According to AM05, a 2D sheet of plumbous oxide (remark: without LO-TO splitting) has a highest-frequency Γ mode without LO–TO splitting of 470 cm-1.
According to vdW-DF2, GeSi2O6 (C2) (-3% biaxial strain in the (001) plane) has a m_e* of 0.55 m_0.
At the GGA-PBEsol level, MoCaSr2O6 (Fm-3m, #225) (under 3 GPa pressure) shows a volume of 13.6 Å³ per atom. Measurements on MoCaSr2O6 (P21/c) at ambient pressure find a volume of 13.79 Å³/atom (diffraction).
At the HSE level, a 2D sheet of BiSbS3 shows a calculated minimum vertical band gap of 1.737 eV.